Simulation summary

r2SCAN+rVV10 predicts that C₂₀H₁₆Br₂ (space group #2) has a calculated band-gap energy of 3.22 eV. r2SCAN+rVV10 gives C₁₃H₆Cl₂N₃O₂ (space group #14) (-1.5% biaxial strain in the (001) plane) a mean atomic volume of 11.5 Å^3/atom. In the lab, unstrained C13H6Cl2N3O2 (P21/c) shows a volume of 12.42 Å³/atom (293 K, diffraction). PET-MAD-S 1.6 (machine-learned potential) gives ordered Sn₀.₅Ge₀.₅Sc₂Te₄ (space group #160) (remark: without LO-TO splitting) an ω_max(Γ) of 236 1/cm. SevenNet-l3i5 (machine-learned potential) gives MnNi6Cd (space group P4/mmm) a G_VRH of 54.65 GPa, a Young's modulus (Voigt–Reuss–Hill average) of 146.3 GPa, an elastic modulus C11 of 195.3 GPa, an elastic modulus C12 of 101.5 GPa, an elastic modulus C13 of 143.1 GPa and an elastic modulus C33 of 217.0 GPa.